Simulation summary

Crystal	Symmetry	Theory	Remark	Result	observed
α-Y2Si2O7	P-1	HSE06	-	calculated direct band gap 6.68 eV	-
BaSrLaBiO6	P-1	HSE06	-	calculated direct band gap 3.79 eV	-
Ba1 O3 Zn2	Immm, No. 71	HSE06	-	calculated direct band gap 3.72 eV	-
PZO (PbZrO3)	Amm2, No. 38	HSE06	-	calculated direct band gap 3.99 eV	-
Pm1 S2	P21/c, No. 14	HSE06	4f levels left out	calculated direct band gap 1.75 eV	-
LiBiF4	I41/a	HSE06	-	calculated direct band gap 6.54 eV	-
Mg1 O2 Rb2	Ibam, No. 72	r2SCAN	-	calculated direct band gap 3.56 eV	-
Ba3 O7 Sr4	R-3m, No. 166	HSE06	-	calculated direct band gap 4.03 eV; calculated SOC-corrected band gap 3.97 eV	-
calcium zirconium borate (CaZr(BO3)2)	R-3, No. 148	PBE0	-	calculated direct band gap 7.12 eV; crystal density 3.64 g cm⁻³; E_compound − E_competing phases 8 meV atom⁻¹	-
Ag2 In2 S1 Se3	C2, No. 5	HSE06	-	calculated direct band gap 1.17 eV; calculated SOC-corrected band gap 1.13 eV	-
BiO2	C2/c	HSE06	-	calculated direct band gap 2.42 eV; calculated SOC-corrected band gap 2.34 eV	band gap = 2.0 eV (powder)
In1 Nb3 O9	P21/c, No. 14	r2SCAN	-	calculated direct band gap 2.90 eV	-
As4 Na4 Si1 Sr2	Cmc21, No. 36	HSE06	-	calculated direct band gap 1.26 eV; calculated SOC-corrected band gap 1.22 eV; crystal density 3.35 g cm⁻³; E_compound − E_competing phases -9 meV atom⁻¹	-
tin selenohypodiphosphate (Sn2P2Se6)	P21/c, No. 14	HSE06	-	calculated direct band gap 1.88 eV	band gap = 1.73 eV (single crystal)
Hg1 Rb2 S4 Sn1	C2, No. 5	HSE06	-	calculated direct band gap 2.85 eV; calculated SOC-corrected band gap 2.85 eV; crystal density 4.18 g cm⁻³; E_compound − E_competing phases 10 meV atom⁻¹	-
Al2 Ge1 N4 Zn1	I-42m, No. 121	HSE06	-	calculated direct band gap 4.23 eV; calculated SOC-corrected band gap 4.22 eV	-
Al2 Cu1 Li1 S4	I-4, No. 82	HSE06	-	calculated direct band gap 3.63 eV	-
Ca1 F6 Pd1	R-3, No. 148	HSE06	-	calculated direct band gap 4.51 eV	-
SeF6	R-3	HSE06	-	calculated direct band gap 6.60 eV; calculated SOC-corrected band gap 6.48 eV	-
Ba1 N8 Sr1 V4	P-31m, No. 162	HSE06	-	calculated direct band gap 2.37 eV; calculated SOC-corrected band gap 2.27 eV	-
As2 Rb2 Si1	Ibam, No. 72	HSE06	-	calculated direct band gap 2.06 eV; calculated SOC-corrected band gap 1.70 eV	-
As1 Mg2 P3 Sn2	C2, No. 5	HSE06	-	calculated direct band gap 1.92 eV	-
As4 Ge1 Se7	P-3m1, No. 164	HSE06	-	calculated direct band gap 0.74 eV	-
Ag2 Al1 In1 O4	P-3m1, No. 164	HSE06	-	calculated direct band gap 3.00 eV	-